Task: estimate the DFT-HSE06 result for NaAgPuCl5 (C2/c).
Answer: computed band gap 3.38 eV

Task: estimate the GW (G0W0 from r2SCAN) result for LuBiO3 (R3c).
Answer: computed band gap 4.54 eV

Q: What does DFT-r2SCAN give for Ti2InGa (P4/mmm)?
A: The computed band gap is 0.00 eV.

Task: estimate the r2SCAN+rVV10 result for Fr2NbBr5Cl (I4mm).
Answer: computed band gap 0.42 eV

Task: estimate the DFT-HSE06 result for K4Ru2OF10 (I4/mmm).
Answer: computed band gap 1.95 eV

Q: What does r2SCAN+rVV10 give for Ru4H3BC12O12 (Cm)?
A: The computed band gap is 2.86 eV.

Task: estimate the DFT-HSE06 result for CaZrGeO5 (P-1).
Answer: computed band gap 5.67 eV

Q: What does DFT-HSE06 give for Ba4Np3S10 (I4/mmm)?
A: The computed band gap is 2.41 eV.

Q: What does DFT-HSE06 give for C22H14Cl2O (Pc)?
A: The computed band gap is 2.65 eV.

Q: What does DFT-HSE06 give for TaNi2Te3 (P2_1/m)?
A: The computed band gap is 0.00 eV.

Task: estimate the DFT-r2SCAN result for La7Ni5In6Ge3 (P-6).
Answer: computed band gap 0.00 eV

Task: estimate the DFT-r2SCAN result for Ti2MnIr2CuGa2 (P-4m2).
Answer: computed band gap 0.00 eV

Task: estimate the r2SCAN+rVV10 result for Ba2Rh2SnSi (P4mm).
Answer: computed band gap 0.00 eV

Task: estimate the DFT-r2SCAN result for Pd2InGe (P2_1/m).
Answer: computed band gap 0.00 eV

Q: What does DFT-HSE06 give for RbK2CoH6 (Fm-3m)?
A: The computed band gap is 4.58 eV.

Task: estimate the DFT-HSE06 result for ScTiN (Pnma).
Answer: computed band gap 0.00 eV

Q: What does DFT-r2SCAN give for ScHf2Ru3 (P4/mmm)?
A: The computed band gap is 0.00 eV.

Task: estimate the DFT-HSE06 result for NaLuCl4 (Pbcn).
Answer: computed band gap 6.45 eV

Q: What does DFT-HSE06 give for Ba2InHfO6 (Fm-3m)?
A: The computed band gap is 0.00 eV.

Q: What does DFT-r2SCAN give for HfFeSi (Pnma)?
A: The computed band gap is 0.00 eV.

Q: What does DFT-r2SCAN give for MoNi2Ir (I-4m2)?
A: The computed band gap is 0.00 eV.

Measurements on V2O5 (Pmmn) find an optical gap of 2.31 eV (powder, diffuse reflectance).
Q: What does GW (G0W0 from r2SCAN) give for V2O5 (Pnma)?
A: The computed band gap is 3.70 eV.

Q: What does DFT-HSE06 give for Bi4CdSe7 (P-3m1)?
A: The computed band gap is 0.89 eV.

Task: estimate the DFT-r2SCAN result for Cs4Mg3F10 (Cmce).
Answer: computed band gap 7.36 eV

Q: What does r2SCAN+U give for FePdO4 (I41md)?
A: The computed band gap is 0.00 eV.

Task: estimate the DFT-HSE06 result for CoFe3Sb2(PO4)6 (R3).
Answer: computed band gap 2.74 eV

Q: What does DFT-r2SCAN give for SrYNiSe3 (C2/m)?
A: The computed band gap is 0.00 eV.

Task: estimate the DFT-HSE06 result for Cs3Ag2CuF9 (P-3m1).
Answer: computed band gap 0.00 eV

Q: What does DFT-r2SCAN give for Ca2Au3Ga (Fmmm)?
A: The computed band gap is 0.00 eV.

Task: estimate the DFT-HSE06 result for LaNd3O6 (R-3) (remark: 4f levels left out).
Answer: computed band gap 5.01 eV

Q: What does DFT-HSE06 give for YCoFeO5 (P2_1/c)?
A: The computed band gap is 1.91 eV.

Task: estimate the DFT-HSE06 result for BaAgAuGeS4 (C2).
Answer: computed band gap 1.50 eV